Th3Pt4(3-2-12) surface (R-3); r²SCAN; E_surf: 1.31 J/m2
SrCaTeSe (R3m); r²SCAN+rVV10; cell volume per atom: 31.2 Å3/atom
Ta2WAu(110) surface (P4/nmm); r²SCAN; r2SCAN molecular adsorption energy of H2O: -1.04 eV
CoNi2 (R-3m), transition: Curie; r²SCAN linear response; linear-response mean-field estimate of the Curie point: 2090 K; Curie-Weiss temperature from linear response: 2090 K; linear-response magnon bandwidth W: 438 meV
TiFeSi2 (Pbam); r²SCAN; modulus of rigidity (G): 118 GPa; tensile modulus: 286 GPa
Zr18V2O41 (P-1); r²SCAN+U; cell volume per atom: 11.6 Å3/atom
LiFeO2 (Fd-3m); r²SCANh; cell volume per atom: 9.0 Å3/atom
InAlCl4 (P21/c); r²SCAN; cell volume per atom: 29.8 Å3/atom; vs observed: InAlCl4 (Pnma): volume 29.78 Å³/atom (298 K, diffraction)
Y2Sc4WN8(101) surface (C2/m); r²SCAN; E_surf: 2.02 J/m2
Ni2GeSi (P21/m), (011) surface, no spin; r²SCAN; E_surf: 1.47 J/m2
Mg4ZrS5(10-17) surface (P63/mmc); r²SCAN (remark: may be polar); E_surf: 1.03 J/m2
Na12Ag3InCl16 (Im-3m); r²SCAN+rVV10; ρ: 3.00 g/cm3; cohesive energy: 3.24 eV/atom
Ra3H (P6322); r²SCAN; heat of formation: -0.14 eV/atom
TiMoB2 (Amm2); r²SCAN; bulk modulus: 276 GPa
post-perovskite CaIrO3; HSE; calculated smallest valence-to-conduction band separation at the same k-point: 0.72 eV
Ba3PtO4 (I4/mmm); r²SCAN; heat of formation: -2.29 eV/atom